DFT results

| crystal | space group | theory | remark | calculated bandgap [eV] | lab value |
|---|---|---|---|---|---|
| dysprosium vanadate | I41/a | HSE06 | 4f levels left out | 4.4 | DyVO4 (I41/amd): band gap = 3.65 eV (powder, diffuse reflectance) |
| NaBaAlWO6 | P63mc | HSE06 | - | 3.9 | - |
| BaSnN2 | P4/nmm | r2SCAN | - | 0.3 | - |
| AgMo6Te6 | C2/m | r2SCAN+rVV10 | - | 0.0 | - |
| Pd3Ge | I4/mcm | r2SCAN | - | 0.0 | - |
| Ge5Si3O16 | P3121 | r2SCAN | - | 4.9 | - |
| Al6C3N2 | R-3m | r2SCAN | - | 2.0 | - |
| SiTeSe | C2/m | HSE06 | - | 1.5 | - |
| Sc2Ge2TeF13 | P-1 | GW (G0W0 from HSE06) | - | 0.9 | - |
| Sr3SnSe4 | Pm-3m | HSE06 | - | 0.8 | - |
| anatase-type tin dioxide | - | r2SCAN | - | 2.3 | SnO2 (P42/mnm): band gap = 3.7 eV (n-type) |
| La2FeNiSi2 | Pccm | r2SCAN | - | 0.0 | - |